Formula, Symmetry, Case, measured, Theory, Cell volume per atom [Å3/atom]
SrNa2O2, Fdd2, -, -, r²SCANh, 17
tantalum dioxychloride, Imm2, -, -, r²SCAN+rVV10, 17
FeSr2O3Br, P4/nmm, -, volume 16.72 Å³/atom (diffraction), r²SCAN+rVV10, 17
Sn3Ag4Se5, R-3m, -, -, PBE, 25
Cs2PdSbP, P21/m, -, -, r2SCAN, 36
Sr2Sb2O2S3, C2/c, -, -, r2SCAN, 23
FeTl2S5, C2, -, -, r2SCAN, 27
PtBa, Fm-3m, -, "PtBa (P63/mmc): volume 30.01 Å³/atom (293 K, diffraction)", PBE, 33
Mo3VTi3, Pmm2, spin-paired calculation, -, r²SCAN+rVV10, 16
ordered Ta0.5Nb0.5B, I4_1md, -, -, PBE, 11
Al2Mg3La8Si7, Pm, -, -, r²SCAN+rVV10, 25
BaPdC2O6, R-3, -, -, r2SCAN, 13
lithium phosphide, R3m, -, "Li3P (P63/mmc): volume 14.63 Å³/atom (167 K, diffraction)", LAK, 14
NiLuC2, Amm2, -, -, r2SCAN, 11
SnGaCo4Nb2, R-3m, -, -, PBE, 14
LiIn2SbO6, R3, -, -, r2SCAN, 12
GaSeI, Pca2_1, -, -, r²SCAN+D4, 33
ReW, Pm-3m, -, -, r2SCAN, 15
ScCuSe2, P3m1, -, -, r²SCAN+rVV10, 21
InPt2Pa, P6_3/mmc, -, -, r2SCAN, 20
CuPmSi, P-62m, -, -, r2SCAN, 19
MnRuCl6, R3, -, -, r²SCAN+rVV10, 22
InCu2La2, P4/mbm, -, volume 24.39 Å³/atom (diffraction), r2SCAN, 24
Na2MnP, P4/nmm, -, -, r2SCAN, 24
TiSb2S5, P2, -, -, vdW-DF-cx, 27
TiSr3O5, C2, -, -, r2SCAN, 15
bromine, R-3m, -, "Br (Cmce): volume 31.89 Å³/atom (5 K, diffraction)", r²SCAN+D3, 27
UGdBa2O6, Fm-3m, -, -, r²SCAN+U, 17
CrHF2, C2/c, -, -, r²SCAN+U, 11
SnMnAgS4, Imma, -, -, r2SCAN, 21
copper cobaltite, I4_1/amd, -, -, r²SCANh, 9
Ba3Pb4Te5Se2, R-3m, -, -, r²SCAN+rVV10, 36